Hf$_2$PtSe$_6$ [P$\bar{3}$m1], same cell size and shape as Hf$_2$PtS$_6$ by HSE06+D3(BJ) => N(E) within ~0.2 eV of E$_F$ 0.093 states/eV per atom
Ca3SeC3 [P-6m2] by PET-MAD-S 1.6+D3(BJ) (machine-learned potential) => bulk modulus K 64 GPa
rhombohedral S [R-3], at 1 GPa by DFT (LDA) (remark: without LO-TO splitting) => highest phonon wavenumber at q = 0 (without LO–TO splitting) 438 cm⁻¹ [observed: S (R-3) at ambient pressure: highest zone-centre phonon = 471 cm⁻¹ (183 K, Raman)]
NaRa2O6Br [Fm-3m], on the lattice of NaRa2O6I by DFT (r2SCAN) (remark: doubtful: two programs disagree under PBEsol) => calculated energy band gap 1.2 eV
Cs$_2$RbAsF$_6$ [Fm$\bar{3}$m] by DFT (r2SCAN) => calculated lowest direct band-gap energy E$_{dir}$ 4.983 eV
V$_5$Ru [Cmmm], (100) biaxial strain, ε = -1.5% by PET-OMAD-S (machine-learned potential) => mean atomic volume 13 Å³ per atom
Ga$_4$Al$_4$TeSe$_7$ [P3m1], uniaxial strain ∥ [11$\bar{2}$0]: +2%, transverse dimensions constant by rVV10 => strain-induced change in total energy 2.678 meV/atom, σ$_{uniaxial}$ (tensile > 0) 1.592 GPa
BeHgMg$_2$S$_4$ [R3m] by DFT (r2SCAN) => lowest zone-center optical phonon frequency (negative if imaginary) 27.90 cm⁻¹, relative permittivity ε$_r$ (electronic contribution, averaged over directions) 4.898, static refractive index n(0) averaged over directions 2.213